PBE+D3(BJ) gives a freestanding sheet of In2SeS (space group P3m1, trigonal) (1 layer) (remark: doubtful) an electron affinity of 4.56 eV.
PBE+D3(BJ) predicts that a freestanding sheet of Ga3SeS2 (space group C2/m, monoclinic) (1 layer) has an electron affinity of 3.87 eV.
optB88-vdW gives a (11-20)-oriented slab of MgZnSe2 (about 8 Å thick, with Te for the outermost Se) an electron affinity of 3.70 eV.
Measurements on SnO (P4/nmm) find an electron affinity of 3.8 eV (printed film about 4 nm thick, UPS). LDA gives a freestanding sheet of alpha-tin monoxide (space group P4/nmm, tetragonal) (1 layer) an electron affinity of 2.47 eV.
PBE+D3(BJ) predicts that the (110) surface of LiCuH2 (space group I-42d) (4.5 Å film) has an electron affinity of 2.54 eV.
PBE+D3(BJ) predicts that the (110) surface plane of B2 cesium chloride (23.0 Å film) has an electron affinity of 0.92 eV.
LDA predicts that a (001)-oriented slab of rubidium fluoride (RbF) (about 11 Å thick, with K for the outermost Rb) has an electron affinity of 1.10 eV.
PBEsol gives the (001) surface plane of hafnium germanate (HfGeO4) (space group I4_1/a, tetragonal) (10.6 Å film) an electron affinity of 4.03 eV.
Experimentally, GaSe (phase not stated) has an electron affinity of 3.35 eV. PBEsol+D3(BJ) predicts that a freestanding sheet of β-gallium selenide (4 layers) has an electron affinity of 4.18 eV.
PBE0@PBE predicts that the (010) surface of orthorhombic BaCl2 (space group Pnma) (9.3 Å film) has an electron affinity of 0.99 eV.
Experimentally, WS2 (R3m) has an electron affinity of 3.62 eV (film, 1 layer, inverse photoemission with UPS). r2SCAN+rVV10 gives a freestanding sheet of 2H-tungsten disulfide (3 layers) an electron affinity of 4.01 eV.
PBEsol+D3 gives the (001) surface plane of alpha-tin (space group Fd-3m, cubic) (6.5 Å film, hydrogen-capped) an electron affinity of 3.86 eV.